Computed values

Compound & Space group & System & lab value & Method & Remark & Result \\
\hline
MgScNi$_{4}$ & F$\bar{4}$3m & - & - & LDA & - & density of states within about 0.4 eV of the Fermi energy 0.838 states/eV per atom \\
aluminum monoxycarbide & I$\bar{4}$2d & +2% strain applied along the [100] axis & - & r2SCAN & - & mean atomic volume 11.2 A^3/atom \\
cesium lithium sulfate & F$\bar{4}$3m & - & - & MACE-MPA-0 (machine-learned potential) & without LO-TO splitting & ω$_{max}$(Γ) 1066 1/cm \\
Hf2MoPt & P4/mmm & - & - & PBEsol & - & density of states within about 0.2 eV of the Fermi energy 0.687 states/eV per atom; Fermi-surface average of v$_{F}$ 4.122 10⁵ m/s; Voigt–Reuss–Hill shear modulus 71.41 GPa; VRH-averaged elastic modulus E 190.2 GPa; elastic stiffness constant C$_{11}$ 285.9 GPa; elastic stiffness constant C$_{12}$ 157.3 GPa \\
Mg$_{6}$In$_{2}$C & P4/mmm & - & - & HSE06 & - & theoretical electronic band gap 0.00 eV \\
Zr$_{2}$Ti$_{2}$Pd$_{3}$PtSi$_{4}$ & Fmm2 & - & - & r²SCAN+D3(BJ) & - & theoretical electronic band gap 0.90 eV \\
Si$_{7}$C & P$\bar{4}$m2 & (001) in-plane biaxial strain of -0.5% & - & r2SCAN & doubtful: the average over energy may be far from the value at the Fermi level itself, and can even change the other way & density of states within about 0.2 eV of the Fermi energy 0.026 states/eV per atom \\
HfRhP & F$\bar{4}$3m & - & - & PBEsol & - & theoretical electronic band gap 0.98 eV \\
1T-hafnium diselenide & - & [1$\bar{1}$00], [11$\bar{2}$0] shear strain component = +1.2% & unstrained HfSe2 (1T, P-3m1): smallest direct gap = 2.02 eV (reflectivity) & r²SCANh & - & theoretical min. direct gap 2.226 eV \\
CsSnH & P21/m & - & - & PBEsol & without LO-TO splitting & ω$_{max}$(Γ) 1505 1/cm \\
MgSnAsP & I2$_{1}$2$_{1}$2$_{1}$ & - & - & AK13 & - & mean high-frequency relative permittivity 7.374; zero-frequency electronic refractive index (directional average) 2.716 \\
CaCoMnGe$_{2}$ & I$\bar{4}$m2 & - & - & LAK & doubtful: the run may have ended in a false, metastable or unconverged electronic or spin state & net magnetic moment μ 1.02 μB per atom \\